trigonal Zn$_2$STe in P3m1 by PBEsol0 -> calculated band gap 1.55 eV [lab value: ZnS0.5Te0.5 (alloy): band gap = 2.36 eV]
Ca3In2As4 in Pnnm, -1.5% biaxial strain in the (010) plane by DFT-PBE -> calculated band gap 0.28 eV
ZrHf7Si8 in Pmmm, at 8 GPa by DFT-r2SCAN -> calculated band gap 0.00 eV
hexagonal MoNbSe$_4$ in P-6m2, at 4 GPa by PBE+rVV10L -> calculated band gap 0.00 eV
hexagonal NaZnCO$_3$F in P-6m2, at 4 GPa by HSE06@PBE -> calculated band gap 4.13 eV
monoclinic TiSiO$_4$ in P2, +1.5% shear strain between [100] and [001] by B3LYP -> calculated band gap 6.02 eV
NbW$_2$S$_6$, 2D form, +2.4% uniaxial strain along a shortest lattice vector by DFT-PBEsol -> calculated band gap 0.00 eV
InS in Pnnm, +3.6% biaxial strain in the (100) plane by DFT (LDA) -> calculated band gap 0.92 eV [lab value: unstrained InS (orthorhombic, Pnnm): band gap = 2.07 eV (4.2 K)]
hexagonal H$_2$CdO$_2$, -0.5% biaxial strain in the (0001) plane by WC -> calculated band gap 1.59 eV [lab value: H2CdO2 (P-3m1): band gap = 4.45 eV (nanostructure, 40 nm, optical absorption)]
monoclinic LaCu$_2$InO$_4$ in C2/m, +2% biaxial strain in the (001) plane by HSE03 -> calculated band gap 1.91 eV
monoclinic Li$_6$S$_2$HBr in C2, on the lattice of Li6S2HI by LAK -> calculated band gap 3.99 eV
cubic perovskite SrHfO$_3$ by PBE0@PBE -> calculated band gap 6.28 eV [lab value: band gap = 6.1 eV (cubic perovskite)]
tetragonal Al$_4$P$_3$As in P-4m2 by GW (G0W0 from PBEsol) -> calculated band gap 2.08 eV
mohite (Cu$_2$SnS$_3$), -1% biaxial strain in the (001) plane by DFT-PBEsol -> calculated band gap 0.00 eV
hexagonal LaScO$_3$ in P6$_3$/mmc, +3% uniaxial strain along [0001] by GW (G0W0 from PBE) -> calculated band gap 5.20 eV [lab value: unstrained LaScO3 (Pnma): band gap = 6.0 eV (onset of optical conductivity)]
orthorhombic Ba$_2$ScNbO$_6$ in Amm2, on the lattice of Sr2ScNbO6 by DFT-PBE -> calculated band gap 1.04 eV